{"compound": "PtCo5Mn2", "space_group": "P4mm", "method": "GGA-PBEsol", "mean density of states in a window of roughly ±0.2 eV centred on EF [states/eV per atom]": 1.121, "spin polarization P close to the Fermi level [%]": -14.19, "maximum site-projected spin moment [μ_B]": 3.150}
{"compound": "TiNi", "space_group": "P31m", "system": "at 8 GPa", "method": "GGA-PBEsol", "relative volume change [%]": -4.309}
{"compound": "La4VP2Se", "space_group": "P2/m", "method": "HSE", "remark": "not the ground state", "net magnetization [μ_B/atom]": 0.53}
{"compound": "Sc5GeSeS4", "space_group": "C2/m", "system": "+2.4% biaxial strain in the (010) plane", "method": "HSE", "theoretical band gap Eg [eV]": 0.00}
{"compound": "SnMgCu2S2Se2", "space_group": "C2", "method": "PET-OMAD-S (machine-learned potential)", "G_VRH [GPa]": 20.42, "modulus of elasticity (Hill average) [GPa]": 55.31, "Poisson's ratio from the Hill-averaged bulk and shear moduli": 0.355, "polycrystalline P-wave velocity [km s⁻¹]": 4.400, "polycrystalline transverse sound velocity [km s⁻¹]": 2.088, "θD from the mean sound velocity [K]": 250.3}
{"compound": "Ti4AlN3", "space_group": "P63/mmc", "system": "+2.4% biaxial strain in the (0001) plane", "method": "MACE-MPA-0 (machine-learned potential)", "volume [Å3/atom]": 11.7, "measured": "unstrained Ti4AlN3 (P63/mmc): volume 11.33 Å³/atom (diffraction)"}
{"compound": "InCr", "space_group": "P4/nmm", "method": "HSE", "remark": "not the ground state; doubtful", "C44 [GPa]": -543.4}
{"compound": "AlCu6Ti5", "space_group": "Immm", "system": "+0.8% biaxial strain in the (010) plane", "method": "r²SCAN", "net magnetization [μ_B/atom]": 0.38}
{"compound": "Li2NiBr5", "space_group": "Cm", "system": "+0.8% biaxial strain in the (010) plane", "method": "GGA-PBEsol", "longest Li–X distance (X = first-shell neighbor) [Å]": 2.654, "ε⊥ (normal to the (010) plane) [%]": -1.115}
{"compound": "Al6ZnMgEu2", "space_group": "C222", "system": "-1.5% biaxial strain in the (100) plane", "method": "HSE", "mean density of states in a window of roughly ±0.2 eV centred on EF [states/eV per atom]": 0.238, "spin polarization P close to the Fermi level [%]": -0.10, "maximum site-projected spin moment [μ_B]": 6.976, "E_strain [meV/atom]": 4.200, "mean biaxial stress (tension positive) [GPa]": -2.058}
{"compound": "Mn3Co4Al", "space_group": "Cmmm", "system": "+0.75% biaxial strain in the (001) plane", "method": "r²SCAN", "net magnetization [μ_B/atom]": 1.52}
{"compound": "Ag2SiTe3", "space_group": "Cc", "method": "r²SCAN", "CBM effective mass [m_0]": 0.10}
{"compound": "IrPb2O4", "space_group": "I4/mmm", "method": "OFR2", "mean density of states in a window of roughly ±0.2 eV centred on EF [states/eV per atom]": 0.527}
{"compound": "KNaLiAu3P2", "space_group": "R3m", "method": "r²SCAN", "volume [Å3/atom]": 22.3}
{"compound": "Ta2IrO6", "space_group": "P-3m1", "method": "r²SCAN", "volume [Å3/atom]": 10.4}
{"compound": "Fe3CuPtNi7", "space_group": "Pmmm", "method": "HSE", "volume [Å3/atom]": 11.8}
{"compound": "MgCl2", "system": "atomically thin sheet, +0.5% biaxial strain in its plane", "method": "WC", "EA [eV]": 2.02}
{"compound": "TaAs", "space_group": "Pnma", "method": "r²SCAN", "theoretical band gap Eg [eV]": 0.00}
{"compound": "Sn2TiS6", "space_group": "P-31m", "system": "on the lattice of HfSn2S6", "method": "rev-vdW-DF2", "mean density of states in a window of roughly ±0.2 eV centred on EF [states/eV per atom]": 0.170}
{"compound": "Rh2O3(II)-type Fe2O3", "system": "-0.75% biaxial strain in the (100) plane", "method": "GGA-PBEsol", "mean density of states in a window of roughly ±0.4 eV centred on EF [states/eV per atom]": 0.785, "spin polarization P close to the Fermi level [%]": -81.03, "maximum site-projected spin moment [μ_B]": 0.942, "measured": "unstrained Fe2O3 (α, corundum, R-3c): ordered moment 5 μB (for Fe, approximate, neutron diffraction)"}
{"compound": "SnAu", "space_group": "P21/m", "method": "r²SCAN", "mean density of states in a window of roughly ±0.2 eV centred on EF [states/eV per atom]": 0.394, "⟨vF⟩ [10⁵ m/s]": 10.53}
{"compound": "W2CuLa2Sr2O12", "space_group": "R-3m", "method": "PET-OMat-S (machine-learned potential)", "wavenumber of the lowest-lying optical phonon at the Brillouin zone centre (negative if imaginary) [1/cm]": -220.4}
{"compound": "ZrNb2Ti3Ge2Si", "space_group": "Amm2", "method": "GGA-PBEsol", "volume [Å3/atom]": 16.4}
{"compound": "VBiF6", "space_group": "Fm-3m", "method": "PET-OMat-S (machine-learned potential)", "incompressibility [GPa]": 81}